DFT results

* NbRhPt4 (Cmmm, #65): r2SCAN reflectivity for light of wavelength 450 nm 65 %, reflectivity for light of wavelength 550 nm 64 %, reflectivity for light of wavelength 633 nm 64 %, reflectivity for light of wavelength 650 nm 64 %
* MgTi4O8 (P1, #1): r²SCAN+U average Mg Bader charge 1.74 e, average Ti Bader charge 2.21 e, average O Bader charge -1.32 e
* Ba3TeO6 (R-3): r2SCAN minimum Te–O interatomic distance 1.95 angstrom, minimum Ba–O interatomic distance 2.61 angstrom
* Ba4CaAl5Sn (P-6m2, #187): r2SCAN unscreened free-carrier plasma energy ħω_p 2.21 eV, smallest principal value of unscreened ħω_p 1.75 eV, lowest-energy plasmon 10.29 eV, opaque-surface solar absorptance α_sol 47 %, daylight transmittance of a 10 nm film 26 %, width of the hyperbolic region 0.00 eV
* Cs8In2O7 (P2_1/c, #14): r²SCAN+rVV10 elastic constant C46 -2.5 GPa
* Ca2InMoO6 (P21/c): r²SCAN+U elastic constant C44 81.0 GPa, elastic constant C55 68.3 GPa, elastic constant C66 79.3 GPa, elastic constant C15 -5.2 GPa, elastic constant C25 4.5 GPa, elastic constant C35 -1.7 GPa
* LaIr4Zn8 (I4/mmm, #139): r2SCAN optical absorption per unit volume of a small spherical particle in water between 400 and 700 nm 20 μm²/μm³, optical absorption per unit volume of a small spherical particle in water between 700 and 1350 nm 5.6 μm²/μm³
* C13H8Cu2N3O4 (Cc): r²SCAN+rVV10 shifted to the HSE06 gap refractive index extrapolated to infinite wavelength 1.78, electronic dielectric constant 3.17, 589 nm refractive index 1.82, long-wavelength refractive-index anisotropy 0.091, optical birefringence at 589 nm 0.095, reciprocal dispersive power 24
* Li2Pd3Ag4 (C2/m, #12): r2SCAN atomic volume 16 Å³/atom
* CuSe2Cl (P2_1/c, #14): r²SCAN+rVV10 shifted to the HSE06 gap refractive index extrapolated to infinite wavelength 2.78, electronic dielectric constant 7.73, 589 nm refractive index 3.63, long-wavelength refractive-index anisotropy 0.532, optical birefringence at 589 nm 1.346, direct-transition absorption onset at α = 1 × 10⁴ cm⁻¹ 1.73 eV
* CoIr3 (P6_3/mmc, #194): r2SCAN μ_0M_s 0.73 T, spin polarization at the Fermi level -14 %
* GdCo3B2 (P6/mmm, #191): r2SCAN electronic DOS at the Fermi energy 0.34 per eV per atom
* 1T-Nb2CS2 (P-3m1): r²SCAN+rVV10 perceptual lightness L* 65, redness (a*) -3, CIELAB b* -6, chroma C* 7
* CaLa2RuC4 (C2/m, #12): r2SCAN shear modulus 36.5 GPa, E-modulus 96.3 GPa, Poisson ratio (ν) 0.32, density 5.72 g/cm³, inverse volume compressibility 87.1 GPa, universal anisotropy index (5G_V/GR + KV/KR − 6) 4.0
* Hf3Pt4Bi4 (I-42m, #121): r²SCAN + spin-orbit coupling hole-band spin splitting 23 meV, valence-band spin-splitting coefficient α 0.64 eV Å, spin splitting ΔCB 30 meV, coefficient α of the linear-in-k spin splitting in the conduction band 0.77 eV Å
* La6Ge2SbSe3 (C2/m, #12): r²SCAN+rVV10 perceptual lightness L* 62, redness (a*) 1, CIELAB b* -3, chroma C* 3
* ZrGeSi (Cmcm): r2SCAN formation energy per atom -0.6 eV/atom
* Ba3SiF (C2/m, #12): r²SCAN+rVV10 electronic DOS at the Fermi energy 0.32 per eV per atom
* Tl2PbHfS4 (C2/c, #15): r²SCAN + spin-orbit coupling hole-band spin splitting 0.00 meV, valence-band spin-splitting coefficient α 0.00 eV Å, spin splitting ΔCB 0.00 meV, coefficient α of the linear-in-k spin splitting in the conduction band 0.00 eV Å
* Ir2(SO4)3 (R-3): r2SCAN shear modulus 40.2 GPa, E-modulus 103 GPa, Poisson ratio (ν) 0.28, density 5.22 g/cm³, inverse volume compressibility 78.5 GPa, universal anisotropy index (5G_V/GR + KV/KR − 6) 1.1
* rhombohedral scandium fluoride (R-3c, #167): r2SCAN atomic volume 16 Å³/atom; vs lab value: ScF3 (Pm-3m): volume = 16.15 Å³/atom (300 K, diffraction)
* MgMnF4 (C2/c, #15): r²SCAN+U electron effective mass m* 0.56 m₀
* LaAu2Ga2Sn (P-3m1, #164): r2SCAN unsigned quadrupole coupling constant (QCC) of Ga 31.2 MHz, highest Ga NQR frequency 15.6 MHz, Vzz(Sn) -6.03 ×10²¹ V/m², tin electric field gradient (EFG) asymmetry parameter 0.00
* Er4RhIn (F-43m, #216): r2SCAN optical absorption per unit volume of a small spherical particle in water between 400 and 700 nm 15 μm²/μm³, optical absorption per unit volume of a small spherical particle in water between 700 and 1350 nm 5.4 μm²/μm³